Dy2Zn17 (P63/mmc): calculated and measured properties

### Volume
| source | value | notes |
|---|---|---|
| expt. | 16.04 Å³/atom | diffraction |
| r2SCAN meta-GGA | 15.38 Å³/atom | calculated |